crystal, symmetry, case, functional, remark, net magnetic moment [μB/atom], expt.
half-Heusler PtMnSb, -, -, GGA-PBEsol, -, 1.35, "net moment = 1.37 μB/atom (at 2 K, by SQUID magnetometry, on a single crystal)"
orthorhombic SnMnCaO₄, Imma, +2% axial strain in the [100] direction, GGA-PBE, -, 0.71, -
orthorhombic NiPdPtFe, Pmmm, -, GGA-PBEsol, -, 1.19, -
orthorhombic Ni₃Co, Cmmm, ε_biax = +1% in the (001) plane, vdW-DF-cx, -, 0.88, "unstrained Co0.25Ni0.75 (alloy, fcc, Fm-3m): saturation moment per atom = 0.876 μB (298 K)"
tetragonal MnCdSb₂, P4/nmm, -, PBE+D2, -, 0.00, -
monoclinic Ga₃VBa₂O₈, P2₁, -, r²SCAN, -, 0.14, -
trigonal Mo₂VCsO₈, P-3m1, -, WC, -, 0.17, -
tetragonal Mn₂Cu₂AsSb, P4mm, -, GGA-PBE, not the ground state, 1.19, -
tetragonal Mn₂LaGe₂, I4/mmm, -, DFT-LDA, -, 0.66, "saturation moment per atom = 0.62 μB (single crystal, 0 K, magnetization)"
LiMnNbO4, Imma, -, revPBE, not the ground state, 0.71, -
CuCr2S4, Fd-3m, at 5 GPa, vdW-DF-cx, -, 0.72, "CuCr2S4 (spinel, Fd-3m) at ambient pressure: saturation moment per atom = 0.714 μB (approximate value)"
WReS4, P-6m2, -, DFT-LDA, -, 0.05, -
L21 MnCo₂Si, -, under +6.75% shear between [110] and [001], WC, -, 1.25, unstrained MnCo2Si (Fm-3m): saturation moment per atom = 1.27 μB (ground state)
tetragonal Pd₆PtCo₇, P4/mmm, -, vdW-DF2, -, 1.10, -
Mn₂AsPSe₆, -, freestanding sheet, GGA-PBEsol, -, 0.80, -
monoclinic MnLiO₂, P2/c, pressurized to 6 GPa, TPSS, -, 0.00, -
rutile CoF₂, -, -, PBEsol+U, -, 1.00, -
L12 FePt₃, -, -, LAK, not the ground state, 1.27, "FePt3 (disordered, Fm-3m): saturation moment per atom = 1 μB (disordered by plastic deformation, 24.9 at.% Fe)"
hexagonal Mn₂Ti, P6₃/mmc, ε_biax = -1.2% in the (0001) plane, GGA-PBE, -, 0.22, -
rhombohedral CrCuS₂, R3m, -, GGA-PBEsol, -, 0.75, -
tetragonal Ni₃Fe₂Mn, P4/mmm, +1% biaxial (001) strain at constant perpendicular cell length, rSCAN, -, 1.83, -
Na4TiCrO6, C2/c, -, r²SCAN, -, 0.17, -
cubic CrN, -, -, GGA-PBEsol, not the ground state, 1.16, -
rhombohedral Cu₂Ni₂Co, R3m, ε_biax = -0.5% in the (0001) plane, GGA-PBE, -, 0.46, -